First-principles data

compound & symmetry & system & experiment & theory & computed smallest valence-to-conduction band gap at the same k-point [eV] \\
\hline
rhombohedral HfSeH2 & R-3m & -3% biaxial strain in the (0001) plane, other dimensions held & - & DD-r2SCANH & 1.663 \\
MgZnTe2 & P-4m2 & +0.5% biaxial strain in the (100) plane & - & GLLB-SC & 2.570 \\
stannite Cu2ZnGeS4 & - & - & band gap 2.25 eV (stannite, 300 K, direct) & PBEsol & 0.398 \\
rhombohedral indium gallium aluminum nitride (InGaAl3N5) & R3m & - & - & LDA & 1.123 \\
hexagonal Ga4Se3S & P63mc & - & - & rVV10 & 0.507 \\
PTaO4 & Cm & - & - & DD-PBE0 & 4.025 \\
GaAlN2 & I-42d & -0.75% biaxial strain in the (001) plane & - & GLLB-SC & 4.713 \\
monoclinic titanium mercury chloride (Ti2HgCl4) & C2/m & at 2 GPa & - & HISS+SOC & 0.993 \\
TiO2-II & Pbcn & -1% biaxial strain in the (001) plane & unstrained TiO2 (anatase, I41/amd): smallest direct gap 3.98 eV (experiment quoted from earlier work) & LDA & 2.620 \\
orthorhombic B3N2P & C222 & - & - & HSE06 & 2.410 \\
gamma-GaSe & - & - & band gap 2.0 eV & evGW@r2SCAN & 2.488 \\
cubic cesium lithium thallium chloride (Cs2LiTlCl6) & Fm-3m & - & - & HSE06 & 2.873 \\